Computed values

Crystal & Symmetry & System & Theory & Remark & Highest phonon wavenumber at q = 0 (without LO–TO splitting) [cm^-1] & expt. \\
\hline
Ti$_2$V$_3$Mo & R-3m, #166 & - & DFT-HSE06 & without LO-TO splitting & 355 & - \\
MgPd$_2$Ag & Fm-3m, #225 & - & DFT-HSE06 & without LO-TO splitting & 235 & - \\
ordered Cs$_{0.5}$K$_{0.5}$CaSb & P4mm, #99 & - & PET-OMat-S (machine-learned potential) & without LO-TO splitting & 187 & - \\
ordered Cs$_{0.25}$Li$_{0.75}$TaO$_3$ & Im-3, #204 & - & DFT-PBEsol & without LO-TO splitting & 847 & - \\
C$_{24}$H$_{15}$F$_6$O$_8$PTe$_8$ & P-1, #2 & - & r2SCAN+D3(BJ) & without LO-TO splitting & 3640 & - \\
Sc$_4$YN$_5$ & I4/m, #87 & - & MACE-MPA-0 (machine-learned potential) & without LO-TO splitting & 561 & - \\
HfNi$_4$Au & F-43m, #216 & - & DFT-PBEsol & without LO-TO splitting & 384 & - \\
MnCu3Al2 & P4/mmm & - & MACE-MPA-0 (machine-learned potential) & not the ground state; without LO-TO splitting & 287 & - \\
Co2Cu & P-3m1 & - & EAM (force field) & without LO-TO splitting & 267 & - \\
Fe$_3$GaN & Cmcm, #63 & - & DFT-PBEsol & without LO-TO splitting & 608 & - \\
InAl$_5$PSb$_5$ & P3m1, #156 & - & PET-OMat-S (machine-learned potential) & without LO-TO splitting & 408 & - \\
Hg6S5Te & C2 & - & PET-OMat-S+D3(BJ) (machine-learned potential) & without LO-TO splitting & 269 & - \\
CsRbAuBr4 & Pmmm & - & MACE-MPA-0 (machine-learned potential) & without LO-TO splitting & 166 & - \\
Mg$_2$FeH$_6$ & Fm-3m, #225 & [110]–[001] shear strain: +2.25% & DFT-PBEsol & without LO-TO splitting & 1923 & unstrained Mg2FeH6 (Fm-3m): highest zone-centre phonon 1873 cm⁻¹ (Raman and inelastic neutron scattering) \\
Ti$_2$Rh$_4$Ni$_2$B & I4/mmm, #139 & - & MACE-MPA-0 (machine-learned potential) & without LO-TO splitting & 650 & - \\
InCo4NiSe8 & F-43m & - & DFT-r2SCAN & without LO-TO splitting & 282 & - \\